Formula	Symmetry	System	Method	Remark	Result	lab value
sodium tin sulfide Na₄SnS₄	No. 114	uniaxial [110] strain of +1%	DFT-PBE	-	V/N 24.7 A^3/atom	-
Ge₇Si	No. 25	(100) biaxial strain, ε = +3%	PET-MAD-S 1.6 (machine-learned potential)	-	strain energy 16.51 meV atom⁻¹; avg. in-plane stress (+ = tension) 3.809 GPa	-
Au₂GeS₃	No. 9	-	PBE0@PBE	-	calculated E_g^dir 1.368 eV	-
chalcopyrite AgInSe2	I-42d	-	PET-OMat-S (machine-learned potential)	-	V/N 29.0 A^3/atom	volume 27.27 Å³/atom (diffraction)
HfO2	P42/nmc	+4.5% biaxial strain in the (001) plane, other dimensions held	AM05	doubtful	hole conductivity effective mass (directional harmonic mean) 1.355 m0	-
beta-cristobalite SiO₂	No. 227	uniaxial [111] strain of -1.2%	non-SCC DFTB (tight binding)	-	strain energy 1.547 meV atom⁻¹; uniaxial stress σ (positive in tension) -2.539 GPa	-
CdCl2	-	sheet	DFT-PBE	-	ionization energy 8.04 eV	-
CdSr₂TeO₆	No. 12	with the lattice vectors of Sr₂MgTeO₆	PBE0@PBE	-	calculated E_g^dir 4.608 eV	unstrained CdSr2TeO6 (P21/c): band gap 3.8 eV (powder, diffuse reflectance)
WSSe	No. 164	(0001) biaxial strain, ε = +1.5%	PBE+D3(BJ)	-	lattice parameter a 3.264 Å; c-axis lattice parameter 12.40 Å; mass density 8.555 g/cm^3; mean nearest-neighbour distance 2.462 Å; shortest W–neighbor distance in the first coordination shell 2.423 Å; largest W–ligand distance in the first coordination shell 2.540 Å	-
potassium tungsten oxide K₃W₄O₁₂	No. 229	pressurized to 8 GPa	DFT-r2SCAN	-	V/N 12.0 A^3/atom	-
vanadium oxide VO₂	No. 141	-	revPBE	-	average DOS within approximately ±0.2 eV of the Fermi level 0.664 states/eV per atom; spin polarisation near the Fermi level 99.48 %; maximum atom-resolved spin moment 1.086 μB	-
NiCoGeSi	No. 4	(001) biaxial strain, ε = -1%	DFT-PBEsol	-	lattice parameter a 4.460 Å; lattice constant b 4.480 Å; c-axis lattice parameter 4.570 Å; mass density 7.942 g/cm^3; mean nearest-neighbour distance 2.324 Å; shortest Co–neighbor distance in the first coordination shell 2.291 Å	-
platinum palladium nickel silicide PtPd₂Ni₃Si₃	No. 6	(001) biaxial strain, ε = +2%	optB88-vdW	-	calculated bandgap 0.00 eV	-
Hf₄Nb intermetallic	No. 164	-	AM05	-	average DOS within approximately ±0.2 eV of the Fermi level 0.894 states/eV per atom	-
lead tin hafnium oxide PbSnHf₂O₆	No. 123	-	DFT-PBE	-	V/N 14.1 A^3/atom	-
rubidium silver antimonide Rb₂AgSb	No. 63	(100) biaxial strain, ε = -0.8%	DFT (LDA)	doubtful	hole conductivity effective mass (directional harmonic mean) 2.333 m0	-
barium aluminum lead oxide BaAl₂PbO₆	No. 155	-	SevenNet-l3i5+D3(BJ) (machine-learned potential)	-	V/N 11.4 A^3/atom	-
wurtzite InN	-	(0001) biaxial strain, ε = +1.2%	DFT-PBEsol	-	strain energy 3.204 meV atom⁻¹; avg. in-plane stress (+ = tension) 2.903 GPa	-
Hf3TiN4	Pm-3m	-	DFT-r2SCAN	-	average DOS within approximately ±0.2 eV of the Fermi level 0.376 states/eV per atom; modulus of rigidity (Hill average) 179.9 GPa; Hill-averaged Young's modulus 447.2 GPa; elastic modulus C11 619.3 GPa; elastic modulus C12 125.7 GPa; elastic modulus C44 145.2 GPa	-
magnesium sulfide MgS	No. 186	(0001) biaxial strain, ε = -2.4%	PBE+D3	-	calculated bandgap 3.49 eV	-
β-Sn₃N₄	No. 176	-	HSE06+D3(BJ)	-	calculated E_g^dir 1.373 eV	Sn3N4 (γ, spinel, Fd-3m): band gap 1.55 eV
FeCoNi	I4mm	+1% biaxial strain in the (100) plane	EAM (force field)	-	V/N 11.3 A^3/atom	-
lead titanium niobium oxide Pb₂TiNbO₆	No. 123	pressurized to 15 GPa	DFT-PBE	-	calculated bandgap 0.00 eV	-
CO2	P6222	-	DFT-PBEsol	-	V/N 8.1 A^3/atom	CO2 (Pa-3): volume 14.82 Å³/atom (150 K, diffraction)